{"compound": "rhombohedral Mg1 Se2 Sr1", "space_group": "R-3m", "method": "PBE", "average volume per atom [Å^3/atom]": 25.8}
{"compound": "hexagonal As1 Fe1 Mn1", "space_group": "P-62m", "method": "PBEsol", "average volume per atom [Å^3/atom]": 12.5, "lab value": "volume = 13.38 Å³/atom (diffraction)"}
{"compound": "hexagonal Na2 Te1", "space_group": "P63/mmc", "method": "PBE", "average volume per atom [Å^3/atom]": 28.4, "lab value": "Na2 Te1 (Fm-3m): volume = 32.60 Å³/atom (diffraction)"}
{"compound": "β-Si3N4", "space_group": "P63/m", "system": "[1-100] axis strained uniaxially by +3.6%", "method": "r2SCAN", "average volume per atom [Å^3/atom]": 10.6, "lab value": "unstrained Si3N4 (P63/m): volume = 10.42 Å³/atom (diffraction)"}